Computed values

## delafossite CuScO2 in R-3m
GGA-PBEsol results
remark: without LO-TO splitting
top zone-centre optical mode: 693 cm⁻¹

## CrSBr, isolated sheet
WC results
largest atomic spin magnetic moment: 3.246 μ_B

## cristobalite-type GeO2 in P41212
LDA results
hole effective mass mh* harmonically averaged over directions: 2.383 m0

## Ta2NbN3 in P-6
GGA-PBE results
Hill shear modulus: 177.9 GPa
VRH Young's modulus: 444.3 GPa
elastic stiffness constant C11: 510.4 GPa
elastic stiffness constant C12: 199.3 GPa
elastic stiffness constant C13: 150.8 GPa
elastic stiffness constant C33: 630.1 GPa

## zinc-blende ZnSe in F-43m
vdW-DF2 results
total energy per atom referenced to the wurtzite (B4) structure: 0.47 meV per atom

## TiNF in F-43m
GGA-PBE results
formation enthalpy: -1.84 eV atom⁻¹

## V3NbTa4C4 in Pm
GGA-PBEsol results
density of states within about 0.4 eV of the Fermi energy: 0.434 states/eV per atom

## Mo3TaAs4 in P-6m2
GGA-PBEsol results
atomic volume: 16.2 A^3/atom

## FeCoNi2 in I-4m2
GGA-PBE results
magnetization M: 1.38 μB per atom

## AlGaInSb3 in Imm2
GGA-PBEsol results
ρ: 5.216 g/cc
mean nearest-neighbour (NN) spacing: 2.687 Å
unit-cell edge length a: 4.422 Å
unit-cell parameter b: 4.429 Å
unit-cell parameter c: 18.75 Å
average nearest-neighbor distance at the 4-coordinate Sb site: 2.710 Å

## PbAs2O6 in P-31m, on the lattice of HgAs2O6
PET-OMat-S (machine-learned potential) results
lowest ω_opt(Γ) (< 0 if imaginary): 104.9 cm⁻¹

## Mg2Zn3O5 in I-4m2
LDA results
me*: 0.23 m0

## FeCo in Amm2, -2.4% biaxial strain in the (100) plane
GGA-PBEsol results
atomic volume: 10.6 A^3/atom
measured: unstrained FeCo (Pm-3m): volume = 11.66 Å³/atom (diffraction)

## NiRuSi2 in P4/mmm, at 6 GPa
PET-OMat-S (machine-learned potential) results
atomic volume: 11.7 A^3/atom

## Cd2Sn4Se3Te3 in P2/m, at 4 GPa
GGA-PBEsol results
atomic volume: 25.8 A^3/atom

## willemite-II Si3N4 in I-43d, -0.5% biaxial strain in the (111) plane
SCAN results
strain energy per atom: 1.142 meV per atom
⟨σ∥⟩ (tension positive): -3.356 GPa

## Ti2S3O in Amm2, +0.8% uniaxial strain along [010]
GGA-PBEsol results
longest center-to-vertex distance in the O coordination polyhedron: 2.038 Å
average lateral strain: -0.105 %

## Pt2CoFe in Fm-3m
GGA-PBE results
remark: not the ground state; doubtful: it includes the strain energy of another functional's geometry
formation enthalpy: 0.03 eV atom⁻¹

## AlIn3Sb4 in Pmm2, +1.5% biaxial strain in the (100) plane
GGA-PBEsol results
unit-cell edge length a: 4.491 Å
unit-cell parameter b: 9.205 Å
unit-cell parameter c: 6.481 Å
ρ: 5.321 g/cc
mean nearest-neighbour (NN) spacing: 2.755 Å
shortest In nearest-neighbour distance: 2.811 Å

## NbTaTiC3 in P-3m1
GGA-PBEsol results
density of states within about 0.4 eV of the Fermi energy: 0.315 states/eV per atom

## wurtzite CuCl in P63mc, +1% uniaxial strain along [1-100]
PW91 results
atomic volume: 20.0 A^3/atom
measured: unstrained CuCl (P63mc): volume = 21.25 Å³/atom (diffraction)

## MgPb2S2Se in Imm2, +0.5% biaxial strain in the (100) plane
GLLB-SC results
hole effective mass mh* harmonically averaged over directions: 0.368 m0

## wurtzite GaAs in P63mc, +1.5% biaxial strain in the (0001) plane
MS2 results
atomic volume: 23.5 A^3/atom
measured: unstrained GaAs (F-43m): volume = 22.59 Å³/atom (diffraction)

## wurtzite CdS in P63mc, +1% uniaxial strain along [11-20]
GGA-PBEsol results
atomic volume: 24.7 A^3/atom
measured: unstrained CdS (P63mc): volume = 25.12 Å³/atom (diffraction)